Calculated properties

Formula & Symmetry & System & Theory & Remark & Result & observed \\
\hline
InBiSe₂ & R3m, #160 & (11-20) slab, d_slab = 8.4 Å & HSE & - & E_vac − E_CBM 3.23 eV & - \\
SrScSb & P4/nmm, #129 & - & HSE & doubtful: it includes the strain energy of another functional's geometry & enthalpy of formation -0.89 eV/atom & - \\
Mg₃Sc₆O & R-3m, #166 & neutral Sc on the Mg site (ScMg), vs. pure elements, 40 atoms/cell & MACE-MPA-0 (machine-learned potential) & - & energy of formation -0.13 eV & - \\
B4 magnesium sulfide & - & - & HSE & - & average volume per atom 22.6 Å³/atom & MgS (Fm-3m): volume 17.61 Å³/atom (diffraction) \\